* TiGaAl [I4_1md], V_Al^{0} (next to 2 Al, 4 Ga and 6 Ti), 24-atom host supercell: PBEsol average nearest-neighbor outward relaxation at the defect site -0.041 Å, maximum host-atom displacement 0.098 Å
* CoP2 [P21/c], (001) surface, 10.2 Å film: PBE work function φ 5.10 eV
* Ag2PdO2 (010) [Immm], 9.1 Å thick film: MACE-MPA-0 (machine-learned potential) surface energy per unit area 0.68 J/m2
* WMo2Si6 [C222], (001) surface, 6.6 Å film: r2SCAN mean NN distance 2.518 Å, slab thickness between the outermost nuclei 4.454 Å, closest atom–atom distance 2.442 Å
* FeB-type TiSi [Pnma]: LDA cell parameter a 6.410 Å, b-axis lattice constant 3.596 Å, c 4.930 Å [expt.: a = 6.55, b = 3.64, c = 4.99 Å (published cell of synthetic TiSi, on the paper's own axes)]
* MgCdSnSiO6 [R3], Au substituting for Mg, 1 in 4: PBEsol net spin magnetisation per cell 1 μB, highest spin moment of any atom 0.434 μB
* WAlAs (110) [I4mm], 9.3 Å thick film: PBE (remark: doubtful: it includes the strain energy of another functional's geometry) surface energy per unit area 1.75 J/m2
* corundum-type Ga2O3 (10-11), 4.2 Å thick film: MACE-MPA-0+D3(BJ) (machine-learned potential) surface energy per unit area 1.56 J/m2
* wurtzite ZnS (10-10) [P6_3mc], 6.7 Å thick film: PBEsol+D3(BJ) valence band maximum below the vacuum level 6.04 eV [expt.: ZnS (phase not stated): ionisation energy = 7.5 eV]
* Zr5CN4 [C2/m]: PET-OMAD-S (machine-learned potential) atomic volume 12.0 Å3/atom
* HfSn2N4 [P2_1/m]: PBEsol atomic volume 16.3 Å3/atom
* WSSe [P-3m1]: LDA electron band mass 0.49 m0
* PtSSe [P-3m1]: PBE (remark: doubtful) near-Fermi-level density of states (DOS, window half-width ≈ 0.2 eV) 0.155 states/eV per atom
* AuAg5 [P-3m1], Cd_Ag (site 2 of 3), 1-in-20 replacement: PET-OMat-S (machine-learned potential) substitution energy -0.27 eV
* TiW4 [R-3m], (0001) surface, 4.6 Å film: PBE work function φ 3.83 eV
* HfZrC2 [R-3m], Zr_Hf^{0}, +1% equibiaxial strain in (0001) ∥ cubic {111}, supercell size: 32 atoms: PBE average nearest-neighbor outward relaxation at the defect site 0.012 Å, maximum host-atom displacement 0.012 Å
* beta-BiI [C2/m], neutral I vacancy (site 1 of 2), 24-atom cell, Bi-rich: PBE+D3(BJ) (remark: doubtful) formation enthalpy 1.34 eV
* TaSiC2 [P3m1], Al substituting for Si (site 3 of 3), 16.7% Al: r2SCAN near-Fermi-level density of states (DOS, window half-width ≈ 0.4 eV) 0.295 states/eV per atom
* TaGeSi (010) [Fdd2], 6.5 Å thick film: PET-OMat-S (machine-learned potential) surface energy per unit area 1.74 J/m2
* InGaSe2 [R3m], ultrathin sheet, 1L nanosheet: HSE06@PBE calculated VBM–CBM gap 2.35 eV
* YNiRh4 [Cmmm]: PBE (remark: doubtful: the cell and its end members may not have kept one structure) YNi5–YRh5 mixing energy (P6/mmm endmembers as reference) -13.19 meV/atom
* TiVWMoS8 [Pmm2]: PBE+D3(BJ) formation enthalpy -1.01 eV per atom
* Mg2SnSiN4 (100) [I-4], 11.8 Å thick film: PBEsol (remark: doubtful: it includes the strain energy of another functional's geometry) surface energy per unit area 2.95 J/m2
* BeZnO2 (110) [I-42d], 7.5 Å thick film: PBEsol mean NN distance 1.677 Å, slab thickness between the outermost nuclei 6.359 Å, closest atom–atom distance 1.531 Å
* NiCuAl2 [P4/mmm], (110) surface, 8.2 Å film: PBEsol work function φ 4.78 eV
* BN [P-6m2], ultrathin sheet, 4-layer: rev-vdW-DF2 cleavage energy 0.39 J/m2
* Cu2ZnSnSe3S [P1]: PBEsol Cu2ZnSnS4–Cu2ZnSnSe4 mixing energy (I-4 endmembers as reference) 2.274 meV/atom
* GaS, Sb substituting for S in a sheet, 1 in 18: LDA (remark: doubtful: it includes the strain energy of another functional's geometry) substitution energy 2.98 eV
* AgPS3 [C2/m]: PBE+D3(BJ) atomic volume 20.2 Å3/atom [expt.: volume = 21.13 Å³/atom (diffraction)]
* NaLiNb2O6 [R3]: PBE cell parameter a 5.323 Å, c 15.10 Å, ρ_calc 4.191 g/cm3, mean NN distance 1.972 Å, avg. distance from Nb to its 3 NNs 1.895 Å
* Sn3S2Se4 [Cm], ultrathin sheet, 1L nanosheet: HSE06@PBE calculated E_g^dir 1.494 eV
* alpha-Sn (001) [Fd-3m], slab thickness 6.5 Å, H-passivated: PBE+D3(BJ) electron affinity (EA) 3.54 eV